In2Ga2P3Sb in Amm2
functional: DFT (PBEsol)
volume: 24.7 Å3/atom

Ge₂STe in Cm, -1% equibiaxial strain in (100)
functional: MACE-MPA-0 (machine-learned potential)
volume: 24.7 Å3/atom

CNZr₃ in R3c, -1% equibiaxial strain in (101̄0)
functional: DFT (PBE)
volume: 14.8 Å3/atom

As₄Cd₃Li₄Zn in P4̄3m, 4 GPa
functional: DFT (PBE)
volume: 18.9 Å3/atom

8H-SZn in P6₃mc
functional: DFT (PBE)
volume: 20.2 Å3/atom
observed: volume = 19.71 Å³/atom (8-layer polytype, diffraction)

Co₃FeS₈ in R3̄, +2% equibiaxial strain in (0001)
functional: DFT (PBE)
volume: 14.0 Å3/atom

BN in F4̄3m, 4.5 GPa
functional: DFT (PBEsol)
volume: 5.8 Å3/atom
observed: BN (F-43m) at ambient pressure: volume = 5.91 Å³/atom (diffraction)

Ga₄MgO₈Zn in F4̄3m
functional: DFT (PBE)
volume: 10.8 Å3/atom

AuITe₂ in Pmma
functional: PBE+D3(BJ)
volume: 30.8 Å3/atom
observed: volume = 30.24 Å³/atom (diffraction)

Al₇As₆P in R3m
functional: GFN1-xTB (tight binding)
volume: 21.6 Å3/atom

L10 NiPt in P4/mmm, AFM, alternating (110) planes
functional: DFT (PBEsol)
volume: 12.7 Å3/atom

TiTaNbC3 in P-3m1
functional: SevenNet-0 (machine-learned potential)
volume: 11.0 Å3/atom

CaFeSi in P6₃/mmc
functional: DFT (PBE)
volume: 19.5 Å3/atom

GaPSbY in Pmm2
functional: DFT-LDA
volume: 28.2 Å3/atom

Cu₂SSnTe₃Zn in P1
functional: DFT (PBEsol)
volume: 25.6 Å3/atom

Ga₂IrMn in P4/mmm
functional: PET-OMat-S (machine-learned potential)
volume: 14.1 Å3/atom

L10 FeNi in P4/mmm, 5 GPa
functional: EAM (force field)
volume: 10.2 Å3/atom
observed: FeNi (P4/mmm) at ambient pressure: volume = 11.49 Å³/atom (diffraction)

V4CN3 in P3m1, at 1.5 GPa
functional: DFT (PBE)
volume: 10.9 Å3/atom

Mo₄Si₁₀V in I4/mmm, uniaxially strained by -0.8% along [001]
functional: DFT (PBEsol)
volume: 13.1 Å3/atom

C₃Si₅ in P4̄3m, -3% equibiaxial strain in (001)
functional: DFT (PBE)
volume: 12.2 Å3/atom

AlO₆Sc₂Ti in P4/mmm
functional: SevenNet-l3i5 (machine-learned potential)
volume: 10.6 Å3/atom

L12 NbRu₃ in Pm3̄m
functional: CHGNet 0.3.0 (machine-learned potential)
volume: 15.0 Å3/atom

O₆Pb₂TiZr in Pmm2, -2.25% equibiaxial strain in (100)
functional: DFT (PBE)
volume: 13.6 Å3/atom

SSeZr in R3m
functional: GFN1-xTB (tight binding)
remark: doubtful: it relaxed to a cell whose proportions differ from the given one's by over 8%
volume: 22.3 Å3/atom

InGa2BP4 in P3m1
functional: PET-OMat-S (machine-learned potential)
volume: 19.8 Å3/atom

PtS in P42/mmc
functional: GFN1-xTB (tight binding)
remark: doubtful: it relaxed to a cell whose proportions differ from the given one's by over 8%
volume: 18.6 Å3/atom
observed: volume = 18.36 Å³/atom (diffraction)

Co₂PdRuSi₈ in Pmmm
functional: MACE-MPA-0 (machine-learned potential)
volume: 14.2 Å3/atom

C₂Gd₂Re in Pnma
functional: PBE+U
volume: 17.3 Å3/atom

Pb₂SeTe in C2/m, R3̄m configuration
functional: DFT (PBEsol)
volume: 30.8 Å3/atom

cubic AlLaO₃ in Pm3̄m, -1% equibiaxial strain in (111)
functional: PBE+D4
volume: 10.7 Å3/atom
observed: unstrained AlLaO3 (Pm-3m): volume = 11.11 Å³/atom (diffraction)

tetragonal BaO₃Ti
functional: rigid-ion Morse (force field)
remark: doubtful
volume: 12.8 Å3/atom
observed: volume = 12.86 Å³/atom (diffraction)

As₄Mo₂NbTa in Pm, -1.2% equibiaxial strain in (001)
functional: DFT (PBE)
volume: 17.0 Å3/atom